Task: estimate the DFT-PBEsol result for W_Mn⁰ in cubic NbWMn₄ (space group F-43m) (calculated in a cell of 24 atoms).
Answer: DOS within ~0.4 eV of E_F 1.364 states/eV per atom, M_tot per cell 0.000 Bohr magnetons and largest local magnetic moment (spin contribution) 0.000 Bohr magnetons

Q: What does DFT-PBEsol give for Va_Ti⁰ in rhombohedral TiRuO₃ (space group R-3) (calculated in a cell of 40 atoms)?
A: The M_tot per cell is 2 Bohr magnetons and the largest local magnetic moment (spin contribution) is 0.692 Bohr magnetons.

Q: What does DFT-HSE06 give for the (100) surface of YZn2Ga2 (space group I4/mmm) (6.1 Å film) (remark: doubtful: it includes the strain energy of another functional's geometry)?
A: The surface energy γ is 1.10 J m-2.

Task: estimate the DFT-r2SCAN result for Hf2SnSiO8 (space group Imm2).
Answer: bulk modulus 232 GPa

Q: What does HSE12 give for tetragonal Sr₂CuGaO₃S(100) surface (space group P4/nmm) (5.8 Å thin film)?
A: The valence band maximum below the vacuum level is 3.67 eV.

Q: What does DFT-HSE06 give for Ag_Rh (site 1 of 2) in tetragonal La₈Rh₅Co (space group I-4) (sublattice concentration 1/10)?
A: The substitution energy is 1.32 eV.

Q: What does DFT-r2SCAN give for trigonal RbMnVBr₆ (space group P312)?
A: The net magnetization is 0.78 μB/atom.

Q: What does DFT-r2SCAN give for Cuᵢ⁰ in rhombohedral LiSc₂BiO₆ (space group R3) (calculated in a cell of 40 atoms)?
A: The M_tot per cell is 1 Bohr magnetons and the largest local magnetic moment (spin contribution) is 0.644 Bohr magnetons.

Task: estimate the PET-OMat-S (machine-learned potential) result for monoclinic In₄Ga₄As₃Sb₅ (space group Cm).
Answer: G_VRH 24.87 GPa, E_VRH 62.78 GPa, Poisson's ratio (Hill) 0.262 and Vickers hardness (empirical model) 3.755 GPa

Task: estimate the DFT-HSE06 result for a (10-10) slab of LaNi₂Ga (approximately 11 Å thick, indexed in the unit cell of the ordered structure).
Answer: calculated band gap 0.00 eV

Q: What does MACE-MPA-0 (machine-learned potential) give for monazite-type lanthanum arsenate?
A: The E_f is -2.55 eV atom⁻¹.
In experiments on LaAsO4 (P21/c), the formation enthalpy is -1556.9 kJ/mol (298 K).

Task: estimate the DFT-r2SCAN result for Sb_Zn (next to 4 Te) in tetragonal Zn₅SSe₂Te₂ (space group I-4m2) (sublattice concentration 1/15).
Answer: substitution energy 3.39 eV

Task: estimate the DFT-HSE06 result for Li2TlAsSe3S (space group Cm).
Answer: atomic volume 25.1 Å3/atom

Task: estimate the DFT-r2SCAN result for La2Y2Al3Ga (space group P-4m2).
Answer: E_f -0.47 eV atom⁻¹

Task: estimate the SevenNet-l3i5 (machine-learned potential) result for cubic W₃Cr (space group Fm-3m).
Answer: atomic volume 15.0 Å3/atom

Q: What does DFT-HSE06 give for monoclinic Sr₂IrGa₂(010) surface (space group C2/m) (6.5 Å thin film)?
A: The DOS within ~0.2 eV of E_F is 0.368 states/eV per atom.

Q: What does BLYP give for Br substituting for B in Nb3B2 (space group P4/mbm) (1 in 12)?
A: The DOS within ~0.4 eV of E_F is 0.347 states/eV per atom.

Task: estimate the rMS-RPBEl result for rhombohedral In₃Al₂N₂P₃(11-20) surface (space group R3m) (7.6 Å thin film).
Answer: valence band maximum below the vacuum level 5.34 eV

Q: What does PET-OMat-S (machine-learned potential) give for Co4Pt (space group I4/m)?
A: The elastic stiffness c44 is 126.7 GPa, the Poisson's ratio (Hill) is 0.259, the v_L (polycrystal) is 4.682 km s⁻¹, the polycrystalline shear wave velocity is 2.668 km s⁻¹ and the elastic-constant Debye temperature T_D is 386.4 K.

Task: estimate the vdW-DF3-opt1 result for YAgS2 (space group P3m1).
Answer: hole effective mass (harmonic mean over directions) 0.558 mₑ

Task: estimate the DFT-r2SCAN result for Y_Pd⁰ in orthorhombic Y₂PdAuAl₄ (space group Amm2) (pure-element reservoirs, 32-atom supercell).
Answer: formation enthalpy 4.36 eV

Q: What does r2SCAN+SOC give for La substituting for Y in YZn6Ga2 (space group P4/mmm) (1 in 4)?
A: The DOS within ~0.4 eV of E_F is 0.218 states/eV per atom.

Q: What does DFT-r2SCAN give for CaNiGe (space group P4/nmm)?
A: The a is 4.167 angstrom, the unit cell dimension c is 6.595 angstrom, the density is 4.971 g/cc, the ⟨d_NN⟩ is 2.594 angstrom and the minimum nearest-neighbour distance is 2.408 angstrom.
Measurements on it find a = 4.193, c = 6.626 Å (X-ray diffraction).

Q: What does r2SCAN+SOC give for tetragonal Hf₃Au₄ (space group I4/mmm)?
A: The DOS within ~0.4 eV of E_F is 0.388 states/eV per atom.